tetragonal MgSO4 (magnesium sulphate) (I-4) by WC -> theoretical electronic band gap 5.70 eV
Si3C (P63mc) by HISS -> atomic volume 14.5 A^3/atom
chalcopyrite CdSb2Sn, -2.4% biaxial strain in the (100) plane by DFT-PBEsol -> softest optical mode frequency at q = 0 (negative if unstable) 25.84 1/cm
tetragonal Ta6TiV (P4/mmm) by PET-MAD-S 1.6 (machine-learned potential) -> arithmetic mean of the Voigt and Reuss shear moduli 40.31 GPa, E_VRH 110.2 GPa, single-crystal elastic constant C11 197.6 GPa, single-crystal elastic constant C12 99.44 GPa, single-crystal elastic constant C13 120.3 GPa, single-crystal elastic constant C33 171.2 GPa
KLiMgTe2 (I-4m2) by WC -> effective mass of electrons 0.21 m0
cubic Mo (molybdenum) (Im-3m), -1.6% biaxial strain in the (110) plane by DFT-r2SCAN -> mass density 10.39 g/cm3, nearest-neighbor distance averaged over all atoms 2.685 Å, smallest first-neighbour distance of molybdenum 2.685 Å, first-shell Mo bond distance (max.) 2.738 Å, lattice strain perpendicular to the (110) planes 1.330 % [observed: unstrained Mo (Im-3m): density 10220 kg/m³ (>99% pure)]
trigonal SnTe4Zr (P3m1) by r2SCAN+rVV10 -> density of states within about 0.2 eV of the Fermi energy 0.258 states/eV per atom
CaTl2Cl4 (C2/m) by DFT-PBEsol -> heat of formation -1.62 eV/atom
monoclinic N3NbV5 (Cm) by DFT-PBEsol -> density of states within about 0.4 eV of the Fermi energy 0.597 states/eV per atom, arithmetic mean of the Voigt and Reuss shear moduli 148.2 GPa, E_VRH 378.6 GPa, highest zone-center phonon frequency of the computed cell 697.0 1/cm, excess enthalpy over a mechanical mixture of P-31m Nb2N and P-31m V2N 36.33 meV/atom, Poisson's ratio (Voigt–Reuss–Hill average) 0.277
cubic Hf3O8Sn (P-43m) by DFT (LDA) -> atomic volume 10.6 A^3/atom
rhombohedral LiS2Y (R3m) by rSCAN -> effective mass of electrons 0.73 m0
BaPdInAl (R3m) by DFT-PBEsol -> direction-averaged ρλ 14.39 10⁻¹⁶ Ω m², basal-plane resistivity scaling figure of merit (ρ0λ) 11.83 10⁻¹⁶ Ω m², Poisson's ratio (Voigt–Reuss–Hill average) 0.305, longitudinal wave velocity of the polycrystalline aggregate 3.663 km s⁻¹, polycrystalline shear wave velocity 1.938 km s⁻¹, θD from the mean sound velocity 217.0 K
orthorhombic AgAuLi2S4Zr (I222) by DFT-PBEsol -> hole conductivity effective mass (directional harmonic mean) 0.740 m0, arithmetic mean of the Voigt and Reuss shear moduli 17.34 GPa, E_VRH 44.70 GPa, Poisson's ratio (Voigt–Reuss–Hill average) 0.289, longitudinal wave velocity of the polycrystalline aggregate 3.545 km s⁻¹
hexagonal H6Mo5W (P-62m) by r2SCAN-L -> atomic volume 8.8 A^3/atom
Cs2RbTlF4 (P2/m) by vdW-DF2 -> arithmetic mean of the Voigt and Reuss shear moduli 11.93 GPa, E_VRH 31.34 GPa, Poisson's ratio (Voigt–Reuss–Hill average) 0.313, longitudinal wave velocity of the polycrystalline aggregate 2.956 km s⁻¹, polycrystalline shear wave velocity 1.542 km s⁻¹
rhombohedral GdKTe2 (R-3m), -0.8% uniaxial strain along [0001] by PET-OMat-S (machine-learned potential) -> atomic volume 37.0 A^3/atom [observed: unstrained GdKTe2 (R-3m): volume 35.66 Å³/atom (diffraction)]